First-principles data

r²SCAN gives Sr4Pd3Au (Pmm2) an unscreened Drude plasma frequency ħω_p of 3.31 eV, a smallest principal Drude plasma energy ħω_p of 3.08 eV, a position of the lowest plasmon resonance of 6.27 eV, a LSPR quality factor −ε′/ε″ (λ = 633 nm) of 0.10, a solar-weighted absorptance of an optically thick sample of 50 % and a daylight transmission at 10 nm thickness of 38 %.
r2SCAN+rVV10 gives CsAuCmTe3 (Cmcm, #63) a formation enthalpy of -1.04 eV/atom.
r²SCAN predicts that BaAlSn (P-6m2, #187) has an unscreened Drude plasma frequency ħω_p of 3.35 eV, a smallest principal Drude plasma energy ħω_p of 2.33 eV, a position of the lowest plasmon resonance of 10.78 eV, an interband transition threshold of 0.46 eV, a solar-weighted absorptance of an optically thick sample of 58 % and a daylight transmission at 10 nm thickness of 29 %.
r2SCAN+rVV10 shifted to the HSE06 gap predicts that KS6Br (P-1, #2) has a direct absorption onset at α = 1 μm⁻¹ of 3.45 eV, a calculated onset energy in excess of the band gap Eg of 0.24 eV, a direct absorption onset at α = 10 μm⁻¹ of 3.75 eV, a direct absorption coefficient at 589 nm of 0.00 per μm and an ideal PCE at 0.5 μm absorber thickness (direct transitions only) of 1.3 %.
Experiment gives AgBr (Fm-3m) a shear modulus of 8.8 GPa, a Young's modulus of 24.7 GPa, a Poisson's ratio of 0.398 (rock salt, 298 K, Hill average of single-crystal constants, ultrasonic pulse), a density of 6.473 g/cm³ (cubic, 293 K) and a bulk modulus of 40.5 GPa (300 K). r²SCAN gives bromargyrite (AgBr) a rigidity modulus of 10.1 GPa, a Young's modulus (Y) of 28.2 GPa, a transverse contraction ratio of 0.40, a volumetric mass density of 6.44 g cm⁻³, a bulk modulus (K) of 45.4 GPa and a universal anisotropy index (5G_V/GR + KV/KR − 6) of 0.65.
HSE predicts that Y(SeO3)2 (P2_1/c, #14) has a calculated Eg of 1.40 eV.
r²SCAN predicts that FeCo2Ir9 (P4/mmm) has a resistivity–mean free path product along the worst axis of 13.1 ×10⁻¹⁶ Ω m².
r²SCAN predicts that Sc5Ag4Au (P4/mmm, #123) has a calculated band gap including spin-orbit coupling of 0.00 eV.
r2SCAN+rVV10 predicts that TeCl (C2/m) has a minimum Te–Cl interatomic distance of 2.42 angstrom.
r²SCAN predicts that Sc2CoPt (P4/mmm, #123) has a magnetisation μ0M of 0.12 T and a spin polarization of the density of states at the Fermi level of 43 %.
r²SCAN gives Y4GaSe2S (P2/m, #10) an elastic stiffness C44 of 63.3 GPa, an elastic stiffness C55 of 62.7 GPa, an elastic stiffness C66 of 49.5 GPa, an elastic stiffness C15 of -17.9 GPa, an elastic stiffness C25 of 21.9 GPa and an elastic stiffness C35 of 1.7 GPa.
r2SCAN + spin-orbit coupling predicts that SrBO2(OH) (P2_1/c, #14) has a SOC-induced valence-band spin splitting of 0.00 meV, a valence-band spin-splitting constant of 0.00 eV Å, a spin splitting of the conduction band of 0.00 meV and a conduction-band spin-splitting constant α of 0.00 eV Å.